compound	symmetry	case	observed	functional	remark	result
Zn6S5Se	Pm, No. 6	neutral Zn vacancy (VZn) (site 2 of 6), 24-atom cell	-	DFT-LDA	-	calculated largest gap near EF 1.676 eV; calculated E_LUMO − E_HOMO 0.000 eV
In2Ga2Se3Te	-	two-dimensional (2D) nanosheet	-	HSE06 hybrid DFT	-	calculated largest gap near EF 2.172 eV; calculated E_LUMO − E_HOMO 2.172 eV
Sc4GaAl3N8	Cm, No. 8	Si-for-N substitution (SiN) (site 6 of 8), 1 in 24	-	DFT (PBEsol)	doubtful: the moment doesn't fit the electron count, so bands are partly filled on this k-mesh	calculated largest gap near EF 0.706 eV; calculated E_LUMO − E_HOMO 0.000 eV
In2GaAl2As5	Imm2, No. 44	-	-	N12	-	calculated largest gap near EF 0.490 eV; calculated E_LUMO − E_HOMO 0.490 eV
weissbergite (TlSbS2)	P-1	-	band gap = 1.42 eV (thermal gap, conductivity vs temperature)	DFT (PBEsol)	-	calculated largest gap near EF 1.008 eV; calculated E_LUMO − E_HOMO 1.008 eV
MgZn6S7	R3m	-	-	HSE06 hybrid DFT	-	calculated largest gap near EF 3.458 eV; calculated E_LUMO − E_HOMO 3.458 eV
β-MgMoO4	C2/m	Ge substituting for O (site 2 of 5), 1 in 32	MgMoO4 (C2/m): optical gap = 4.97 eV (the energy at which the edge's Urbach tails converge, from 100 to 500 K, by optical absorption, on a single crystal)	DFT-LDA	doubtful	calculated largest gap near EF 1.241 eV
In4P3As	P-4m2, No. 115	neutral In vacancy (VIn) (next to 4 P), 32-atom cell	-	HSE06 hybrid DFT	doubtful: the moment doesn't fit the electron count, so bands are partly filled on this k-mesh	calculated largest gap near EF 0.606 eV; calculated E_LUMO − E_HOMO 0.000 eV; total magnetic moment per cell 0.750 μB; maximum local spin moment 0.123 μB
La2HfO5	C2/c, No. 15	neutral interstitial Hf (Hf_{i}), 48-atom cell	-	HSE06 hybrid DFT	-	calculated largest gap near EF 3.335 eV; calculated E_LUMO − E_HOMO 0.950 eV; total magnetic moment per cell 2 μB
Tl2ZrS3	P2_1/m, No. 11	neutral Zr vacancy (VZr), 24-atom cell	-	HSE06 hybrid DFT	-	calculated largest gap near EF 0.963 eV; calculated E_LUMO − E_HOMO 0.963 eV
Ag3AsSe4	Pmn2_1, No. 31	Bi-for-As substitution (BiAs), 1 in 4	-	rVV10	-	calculated largest gap near EF 0.699 eV; calculated E_LUMO − E_HOMO 0.051 eV
MgZn5Se2Te4	P3m1, No. 156	-	-	r²SCAN0	-	calculated largest gap near EF 2.675 eV; calculated E_LUMO − E_HOMO 2.675 eV